ZnCs2Ge3Se8 (P212121); DFT-PBE; formation energy from the elements: -0.7 eV atom⁻¹
manganocolumbite (Nb2MnO6); HSE06+D3 (remark: D3 may have made this false); average volume per atom: 11 Å^3/atom [observed: volume 11.73 Å³/atom (diffraction)]
vacancy-ordered double perovskite Rb2TeBr6; DFT-HSE06; formation energy from the elements: -1.1 eV atom⁻¹
rocksalt KF; BEEF-vdW; average volume per atom: 21 Å^3/atom [observed: volume 19.11 Å³/atom (diffraction)]